Computed values

orthorhombic magnesium silicon nitride (Pna2₁), uniaxial strain ∥ [100]: +2.4%, transverse dimensions constant; r2SCAN+D3(BJ); mean clamped-ion dielectric constant 4.101; static refractive index n(0) averaged over directions 2.025
Cu2Au2SnPbO4 (C2); r²SCAN (remark: doubtful); mean clamped-ion dielectric constant 8.579; static refractive index n(0) averaged over directions 2.929
KTlInNbTe₄ (I222); r²SCAN (remark: doubtful); mean clamped-ion dielectric constant 8.903; static refractive index n(0) averaged over directions 2.984
RbCd2BO3Br2 (R32); GAM; mean clamped-ion dielectric constant 2.644; static refractive index n(0) averaged over directions 1.626; signed birefringence (nε − nω) 0.039
perovskite potassium tantalate; r²SCAN; mean clamped-ion dielectric constant 4.909; static refractive index n(0) averaged over directions 2.216; signed birefringence (nε − nω) 0.000 [expt.: electronic permittivity 4.3 (single crystal, infrared reflectivity), refractive index 2.14 (single crystal, long-wavelength electronic limit n_inf, extrapolated)]
KGe₂H₃O₅ (P1); r2SCAN+D3(BJ); mean clamped-ion dielectric constant 2.677; static refractive index n(0) averaged over directions 1.636
SnGeS₄ (I4̄); r²SCAN; mean clamped-ion dielectric constant 5.200; static refractive index n(0) averaged over directions 2.280; signed birefringence (nε − nω) 0.057
Na₄Cl₃Br (Pm3̄m); r²SCAN; mean clamped-ion dielectric constant 2.487; static refractive index n(0) averaged over directions 1.577; signed birefringence (nε − nω) 0.000
YSc₂In₂N₅ (Cm); r²SCAN; mean clamped-ion dielectric constant 8.380; static refractive index n(0) averaged over directions 2.895
CaH₂CdO₂Cl₂ (P3m1); DFT-LDA; mean clamped-ion dielectric constant 3.373; static refractive index n(0) averaged over directions 1.837; signed birefringence (nε − nω) -0.058; minimum optical phonon frequency ω_min at the Γ point (imaginary modes negative) 55.91 1/cm
LiZrPdGa (F4̄3m); GGA-PBEsol (remark: doubtful); mean clamped-ion dielectric constant 20.49; static refractive index n(0) averaged over directions 4.527
In2Si2O7 (P21/c); r2SCAN+D3(BJ); mean clamped-ion dielectric constant 3.248; static refractive index n(0) averaged over directions 1.802